Calculated properties

Task: estimate the SCAN result for MgSb2O6 in P-421m.
Answer: formation energy -1.87 eV per atom
As measured, MgSb2O6 (bystromite (tetragonal), P42/mnm) has a formation enthalpy of -1743 kJ/mol (powder, 298.15 K, high-temperature oxide melt solution calorimetry).

Q: What does WC give for HfNbIr6 in Fm-3m?
A: The density of states within about 0.2 eV of the Fermi level is 0.539 states/eV per atom.

Task: estimate the DFT-r2SCAN result for Sr3Fe2O4Br2 in I4/mmm.
Answer: transverse speed of sound in a polycrystal 2.487 km/s and elastic Debye temperature 314.1 K

Q: What does DFT-r2SCAN give for Y3Ga2SnGe in Cm?
A: The volume is 23.4 Å³ per atom.

Q: What does MACE-MPA-0 (machine-learned potential) give for ordered Cd0.5Hg0.25Zn0.25S in Pm (remark: without LO-TO splitting)?
A: The highest zone-center phonon frequency is 285 cm⁻¹.

Q: What does DFT-HSE06 give for La2Cu2O5 in Pbam ((001) in-plane biaxial strain of +2.4%, no out-of-plane cell relaxation)?
A: The density of states within about 0.4 eV of the Fermi level is 0.181 states/eV per atom, the energy relative to the unstrained cell is 11.75 meV/atom and the mean in-plane stress, positive in tension is 5.880 GPa.

Q: What does rSCAN give for NiAg in Pmma?
A: The density of states within about 0.2 eV of the Fermi level is 1.028 states/eV per atom, the spin polarisation near the Fermi level is -69.08 % and the largest spin moment on one atom is 0.565 μB.

Q: What does evGW0@PBEsol give for MgZn5S6 in C222 (ε_[001] = -1%, uniaxial)?
A: The onset of strong absorption (10 per μm) is 5.005 eV, the reflectance at 589 nm is 15.11 %, the refractive index at 589 nm is 2.272, the extinction coefficient at 589 nm is 0.000, the refractive index at 193 nm is 2.980 and the extinction coefficient at 193 nm is 0.845.